Experiment gives PtO2 (P-3m1) a band gap of 1.8 eV (nanostructure, quoted from Jin et al.).
Q: What does evGW@r2SCAN give for PtO2 in P63mc (-2% biaxial strain in the (0001) plane)?
A: The calculated band gap is 3.51 eV.

Q: What does HSE06 give for O3 Pd1 Te1 in P2₁/m?
A: The calculated band gap is 2.05 eV.

Q: What does HSE06 give for Sc2 Te1 in P6₃/mmc?
A: The calculated band gap is 0.00 eV.

Q: What does r2SCAN+D4 give for Hg1 Mg1 Se3 Zn1 in P3m1 ((11-20) biaxial strain, ε = -1%)?
A: The calculated band gap is 0.75 eV.

Task: estimate the r2SCAN result for Nb3TiC2N2 in Pmm2.
Answer: calculated band gap 0.00 eV

Q: What does HSE06 give for Bi1 Br1 Ca1 Sr1 in R3m?
A: The calculated band gap is 1.15 eV.

Q: What does HSE06 give for C2 N1 V3 in Immm ((001) biaxial strain, ε = +0.5%)?
A: The calculated band gap is 0.00 eV.

Q: What does HSE12 give for C7 Mo2 Si2 Ti3 in R3m?
A: The calculated band gap is 0.00 eV.

Task: estimate the HSE06 result for Co3 Rh1 Si8 in P422.
Answer: calculated band gap 0.00 eV

Q: What does BEEF-vdW give for Ca3Mg2Al in P4/mmm?
A: The calculated band gap is 0.00 eV.

Task: estimate the sX-LDA result for Au1 Cd1 Cu1 Si1 Te4 in I-4.
Answer: calculated band gap 0.86 eV

Q: What does HSE06 give for BaAlAu2Ga in I-4m2 (on the lattice of BaMgAu2Ga)?
A: The calculated band gap is 0.00 eV.

Task: estimate the rSCAN result for In7 N3 Sb4 in R3.
Answer: calculated band gap 0.00 eV

As measured, Zn0.40Cd0.60Te (alloy, F-43m) has a band gap of 1.84 eV (film, 4.5 K, exciton photoluminescence plus binding energy).
Q: What does optB88-vdW give for Cd3Zn2Te5 in R3m (+1.5% uniaxial strain along [11-20])?
A: The calculated band gap is 0.54 eV.

Q: What does HSE06 give for Hf1 Mg2 Zn2 Zr7 in I4mm (+3% strain along [001], no Poisson relaxation)?
A: The calculated band gap is 0.00 eV.

Q: What does evGW0@r2SCAN give for Nb1 Rb3 Se1 Te3 in R3m ((0001) biaxial strain, ε = +1.2%)?
A: The calculated band gap is 2.96 eV.